Simulation summary

Within HSE06, alpha-bismuth triborate is found to have a theoretical band gap of 5.29 eV. In experiments on it, the band gap is 4.55 eV (single crystal).
Within r2SCAN, lanthanum metaborate (No. 4) is found to have a shear modulus of 108 GPa and a Young's modulus of 267 GPa.
Within an optimally tuned hybrid (PBE-based), CsYHgO3 (Cmcm) is found to have a tuned share of exact exchange at short range of 19.9 % and a spread of the Wannier function that it's tuned on of 2.07 Å².
Within r2SCAN+rVV10, MgCr₂MoO₆ (No. 146) is found to have a formation energy of -2.42 eV per atom.